MnHfO3 (Ibca) by r2SCAN+U => atomic volume 12.4 Å^3/atom
Sc2RhGa (Fm-3m) by r²SCAN => atomic volume 17.7 Å^3/atom
NaLa2SbO6 (P2_1/c) by r²SCAN => atomic volume 13.9 Å^3/atom
LaNbNi2Si2 (P-6m2) by r²SCAN => atomic volume 16.9 Å^3/atom
Pb4HfTi3O12 (R3m) by HSE => atomic volume 13.0 Å^3/atom
Pd6In2BH (Fm-3m) by r²SCAN => atomic volume 13.9 Å^3/atom
NaAlC (P4/nmm) by r²SCAN => atomic volume 13.2 Å^3/atom
CoPt (R-3m) by r²SCAN => atomic volume 13.4 Å^3/atom; vs observed: CoPt (P4/mmm): volume = 13.34 Å³/atom (diffraction)
Cs11KMg2Ge16 (P2_1) by r²SCAN => atomic volume 42.2 Å^3/atom
Li2ZnGaAlS5 (C2) by HSEsol => atomic volume 19.4 Å^3/atom
CoSc9Ga2Ta3Nb9O48 (P2) by r²SCAN => atomic volume 11.3 Å^3/atom
K2NaAlAs2 (Ibam) by r2SCAN+rVV10 => atomic volume 26.6 Å^3/atom
Pt11Te13 (P3m1) by r2SCAN+rVV10 => atomic volume 23.2 Å^3/atom
zinc orthoperiodate (Zn5I2O12) (R3) by r²SCAN => atomic volume 10.9 Å^3/atom
Zr36Au17BC18 (P-6m2) by r²SCAN => atomic volume 16.9 Å^3/atom
Zn19S18 (P3m1) by r²SCAN => atomic volume 19.9 Å^3/atom